| Compound | Space group | System | Theory | Remark | Result | expt. |
|---|---|---|---|---|---|---|
| face-centered cubic Zn(001) slab | - | d_slab = 9.6 Å | PET-OMat-S (machine-learned potential) | - | γ_surf 0.79 J/m^2 | Zn (P63/mmc): mean surface energy = 0.83 J/m² (solid-vapor, at the melting point) |
| Nb₂Cr₂CN(110) slab | #99 | d_slab = 8.5 Å | LDA | doubtful | average nearest-neighbour interatomic distance 2.003 angstrom; distance between the top and bottom atomic planes of the slab 6.806 angstrom; shortest interatomic distance d_min 1.922 angstrom | - |
| C54 TiGe₂(001) slab | #70 | d_slab = 8.8 Å | revPBE | - | theoretical electronic band gap 0.00 eV | bulk TiGe2 (Fddd): band gap = 0 eV (metallic, no gap) |
| PtGa2 | I4/mmm | Zn substituting for Ga, under -0.8% of biaxial strain in the (001) plane, 25% Zn | PBE | - | lattice parameter a 4.215 angstrom; lattice parameter c 6.055 angstrom; doped-site bond distance d_avg, averaged over the 4 nearest neighbours 2.613 angstrom; ΔV_atom/V_atom -0.489 % | - |
| gamma TiAl | - | - | PBE | - | heat of formation -0.41 eV atom⁻¹ | formation enthalpy = -72.7 kJ/mol |
| In₃PAsSb | #8 | - | r2SCAN | doubtful: the gap is so narrow that the bands may be crossed or inverted | theoretical electronic band gap 0.10 eV | - |
| Ga₄Te₂SeS | #8 | - | r2SCAN+D3(BJ) | - | heat of formation -0.53 eV atom⁻¹ | - |
| double perovskite Ba2MnMoO6 | Fm-3m | - | LDA | - | average DOS within approximately ±0.4 eV of the Fermi level 0.257 states/eV per atom; spin polarization near the Fermi level 13.97 %; largest single-site spin moment (m_max) 3.975 μB | ordered moment = 4.04 μB (cubic rock-salt-ordered double perovskite, powder, for Mn, neutron diffraction) |
| WMoS₂Se₂ | #8 | 2D sheet, number of layers: 5 | PBE+D3(BJ) | doubtful | average electron effective mass 0.73 mₑ | - |
| Al₄PAsSb₂(010) slab | #8 | d_slab = 6.2 Å | PBEsol | - | γ_surf 0.70 J/m^2 | - |
| Ag₄AlIn₃ | #187 | - | PET-OMAD-S (machine-learned potential) | - | c44 24.79 GPa; Γ-point frequency of the computational cell's topmost phonon branch 232.7 cm^-1; E_mix (ref. AgAl and AgIn, both P6̄m2) 17.93 meV atom⁻¹; isotropic Poisson ratio (VRH) 0.378; v_L (polycrystal) 3.377 km s⁻¹; S-wave velocity of the polycrystalline material 1.497 km s⁻¹ | - |
| cadmoselite (CdSe) | - | As on the Se site, substituted fraction x = 1/18 | PET-OMat-S (machine-learned potential) | - | energy of substitution 1.61 eV | - |
| CuPt-ordered AlGaAs₂(112̄0) slab | - | d_slab = 12.2 Å | PBE | - | E_vac − E_VBM 5.13 eV | - |
| CrPS₄ | #12 | 2D sheet, number of layers: 2 | rev-vdW-DF2 | - | average nearest-neighbour interatomic distance 2.115 angstrom; vertical height h between the lowest and highest atoms 9.777 angstrom; mean layer spacing 6.113 angstrom | - |
| YScInN₃(010) slab | #44 | d_slab = 7.0 Å | LDA | doubtful: it includes the strain energy of another functional's geometry | γ_surf 1.22 J/m^2 | - |
| In₂AlAs₂Sb(100) slab | #44 | d_slab = 4.4 Å | RPBE | doubtful: it includes the strain energy of another functional's geometry | γ_surf 0.28 J/m^2 | - |